First-principles data

OsOCl2 in No. 71 by HSE06+D3(BJ) → computed band gap 0.0 eV
ScAuO2 in No. 194, +0.5% isotropic strain within the (0001) plane by HSE06 → computed band gap 3.0 eV
GeSi3O8 in Cmmm by HSE06 → computed band gap 6.1 eV
cubic perovskite BaNbO3, at 5 GPa by HSE06 → computed band gap 0.0 eV
Zr2TiAu in P4/mmm by AM05 → computed band gap 0.0 eV
MgZnO2 in No. 164, at 5 GPa by PBEsol → computed band gap 2.0 eV; vs lab value: Mg0.5Zn0.5O (alloy): band gap = 4.5 eV (film, metastable solid solution)
Mg2ScSn in No. 123, at 2 GPa by HSE06 → computed band gap 0.0 eV
Ti3Mo2Pd in No. 123 by HSE06 → computed band gap 0.0 eV
Nb2GaP in R-3m by HSE06 → computed band gap 0.0 eV
Mg2LaAs2 in No. 164 by HSE06 → computed band gap 0.0 eV
GaAlNP in P3m1, +4.5% uniaxial strain along [0001] by HSE03 → computed band gap 0.0 eV
Al4P3As in I-42m by DD-r2SCANH → computed band gap 2.3 eV
B3As2Sb in No. 44 by HSE06 → computed band gap 1.5 eV
GaAl2P2N in No. 44 by LAK → computed band gap 1.5 eV
CSi3 in P-6m2, +2.25% biaxial strain in the (0001) plane, other dimensions held by HSE06 → computed band gap 0.0 eV
VRe2 in No. 139 by LDA → computed band gap 0.0 eV
In4Ge2TeS in No. 82 by r2SCAN+rVV10 → computed band gap 0.2 eV
AgCuAsO4 in No. 82 by HSE06 (remark: doubtful: it relaxed to a cell whose proportions differ from the given one's by over 8%) → computed band gap 2.7 eV
YSc2InN in No. 123, +0.75% uniaxial strain parallel to [110] by PBEsol → computed band gap 0.0 eV
Ta2AuAl in No. 35 by PBEsol → computed band gap 0.0 eV
CdSnAsSb in No. 160 by r²SCAN → computed band gap 0.0 eV
Ta2AlW6Ti3 in Imm2 by PBEsol → computed band gap 0.0 eV
BaZnO2 in P3121, -3% uniaxial strain along [1-100], other dimensions held by HSE06 → computed band gap 4.0 eV
TlAuI2 in No. 12, +0.5% uniaxial strain parallel to [001] by DD-r2SCANH → computed band gap 3.0 eV
Ti4Bi2Sb5As in Amm2, -1.2% biaxial strain in the (010) plane by HSEsol → computed band gap 0.0 eV
PbZnS2 in No. 166 by PBEsol0 → computed band gap 1.2 eV
beta-mercury sulfide in No. 216, +3% isotropic strain within the (001) plane by WC → computed band gap 0.0 eV; vs lab value: HgS (F-43m): optical gap = 0.54 eV (film, absorption edge from transmission and reflection)
NaMgBi in No. 216 by mTASK → computed band gap 1.8 eV
Mg2SiS4 in No. 121 by DD-r2SCANH → computed band gap 5.7 eV
BaBe2N2 in I4/mcm by HSE06 → computed band gap 2.3 eV
Cd4Zn3S6Se in No. 160, (0001) in-plane biaxial strain of +1%, no out-of-plane cell relaxation by r²SCAN → computed band gap 1.2 eV
Ba2InO3Br in No. 129, +1% isotropic strain within the (001) plane by HSE06 → computed band gap 3.2 eV